scandium orthoniobate [I41/amd], with the lattice vectors of ScVO4 by r²SCAN0 => calculated minimum direct band gap 6.394 eV; vs experiment: unstrained ScNbO4 (monoclinic wolframite-type, P2/c): band gap 4.8 eV (powder, UV-vis diffuse reflectance)